Simulation summary

hexagonal close-packed elemental ruthenium, (0001)-oriented surface, 17.2 Å slab
functional: LDA
remark: doubtful: it includes the strain energy of another functional's geometry
surface energy: 3.35 J/m2

Sb2SnTe4 [R-3m], free-standing 2D crystal, layer count 1
functional: LDA
conduction band minimum below the vacuum level: 4.44 eV

cubic dimagnesium germanide
functional: PET-OMat-S (machine-learned potential)
VRH shear modulus G: 37.05 GPa
Hill Young's modulus EH: 89.47 GPa
c11: 103.9 GPa
c12: 24.51 GPa
c44: 35.39 GPa
νH: 0.207
observed: shear modulus 46.9 GPa (single crystal, isotropic average of measured single-crystal elastic constants), C11 117.9 GPa, C12 23 GPa (single crystal, 298 K, adiabatic), C44 46.5 GPa

ordered In0.4Ga0.2Al0.4P [Cm], (010)-oriented surface, 4.0 Å slab
functional: PBEsol
conduction band minimum below the vacuum level: 3.78 eV

beta-sodium tetrathiophosphate, (001)-oriented surface, 6.9 Å slab
functional: PBEsol
surface energy: 0.30 J/m2

InAlPSb [R3m], Se substituting for Sb, 1 in 7
functional: PBEsol
remark: doubtful
DOS within ~0.4 eV of EF: 0.158 states/eV per atom

wurtzite aluminium nitride
functional: PBE
lattice parameter a: 3.136 angstrom
length of lattice vector c: 5.028 angstrom
theoretical density: 3.179 g/cm3
avg. NN distance rNN: 1.906 angstrom
average distance between Al and its 4 nearest neighbours: 1.909 angstrom
observed: a = 3.11, c = 4.97 Å (wurtzite), density 3.26 g/cm³ (wurtzite, 300 K)

ordered Sc2Se0.5S2.5, free-standing 2D crystal
functional: r²SCAN
remark: doubtful: it includes the strain energy of another functional's geometry
formation energy from the elements: -1.98 eV atom⁻¹

Br4InRb [P21/c], (010)-oriented surface, 7.2 Å slab
functional: HSE06@PBE
calculated Eg (direct): 3.811 eV

GeSiW, slab model of the (001) surface, t_film ≈ 12 Å, surface ∥ parent {101}_tet, Ta replacing the outermost Ge
functional: LDA
DOS within ~0.2 eV of EF: 0.485 states/eV per atom

S-phase Al2CuMg, (001)-oriented surface, 3.6 Å slab
functional: LDA
remark: doubtful: it includes the strain energy of another functional's geometry
surface energy: 1.76 J/m2

TaNbVN3 [Amm2]
functional: PET-OMAD-S (machine-learned potential)
VRH shear modulus G: 204.8 GPa
Hill Young's modulus EH: 502.5 GPa
νH: 0.227

osmium(IV) sulfide [Pnnm], (100)-oriented surface, 4.5 Å slab
functional: r²SCAN
work function: 5.12 eV

As5GaIn5P [Cm]
functional: SevenNet-l3i5 (machine-learned potential)
bulk modulus B0: 51 GPa

Au2CuSc3Si3 [Amm2]
functional: r²SCAN
remark: doubtful: it includes the strain energy of another functional's geometry
ScCuSi–ScAuSi mixing energy (P31m endmembers as reference): -6.272 meV per atom

ordered Cd0.2Zn0.8S0.8Se0.2 [R3m], (11-20)-oriented surface, 5.9 Å slab
functional: PBEsol
conduction band minimum below the vacuum level: 3.67 eV

ordered CdSe0.5S0.5 [Cm]
functional: LDA
remark: doubtful: it includes the strain energy of another functional's geometry
CdSe–CdS mixing energy (P63mc endmembers as reference): 2.729 meV per atom

NiSi2Zr [Pmn21]
functional: PBEsol
DOS within ~0.2 eV of EF: 0.304 states/eV per atom

cubic zirconium(III) nitride, (001)-oriented surface, 11.4 Å slab
functional: LDA
remark: doubtful: it includes the strain energy of another functional's geometry
surface energy: 1.82 J/m2

B1 scandium monophosphide, (001)-oriented surface, 10.5 Å slab
functional: PBEsol
DOS within ~0.2 eV of EF: 0.135 states/eV per atom

C2SiW [P63mc], Cr-on-W substitution (CrW), 1 out of 8
functional: PBE
DOS within ~0.4 eV of EF: 0.425 states/eV per atom
spin polarisation near the Fermi level: 4.92 %
cell spin magnetic moment: 1.571 μ_B
maximum site-projected spin moment: 1.266 μ_B

CrB-type calcium monosilicide, Sb-on-Si substitution (SbSi), x_Sb = 25%
functional: PBE+D3
remark: doubtful: the average over energy may be far from the value at the Fermi level itself, and can even change the other way
DOS within ~0.4 eV of EF: 0.456 states/eV per atom

Mg4Ta2Se9 [P-3c1], neutral Mg vacancy (site 1 of 2), 30-atom cell, from the pure elements
functional: WC
remark: doubtful: it includes the strain energy of another functional's geometry
formation energy: 3.61 eV

ordered Ga0.5Al0.5P0.5Sb0.5 [R3m], (11-20)-oriented surface, 8.2 Å slab
functional: PBEsol
conduction band minimum below the vacuum level: 4.18 eV

C5Si7 [P3m1], H substituting for C (site 5 of 5), 20% H
functional: AM05
DOS within ~0.4 eV of EF: 0.126 states/eV per atom

BiSbTe3 [P2/m], free-standing 2D crystal, 3-layer stack
functional: PBE+D3(BJ)
VBM depth below vacuum: 4.73 eV

neodymium hexaboride [Pm-3m], (110)-oriented surface, 8.7 Å slab
functional: PBEsol
work function: 5.05 eV
observed: work function 3.16 eV (single crystal, (110) face, 295 K, photoemission)

PbSi2C2Sn [Cm]
functional: PBE
remark: doubtful
DOS within ~0.4 eV of EF: 0.186 states/eV per atom

Cu2MgTi [P4/mmm]
functional: PBE
bulk modulus B0: 89 GPa

TaV [Cmmm]
functional: PBE
cell volume per atom: 16.1 Å3/atom

Ni2O6SnTi [R3]
functional: PBEsol
formation energy from the elements: -1.69 eV atom⁻¹

rock salt magnesium monosulfide, (001)-oriented surface, 15.5 Å slab
functional: PBE
VBM depth below vacuum: 5.47 eV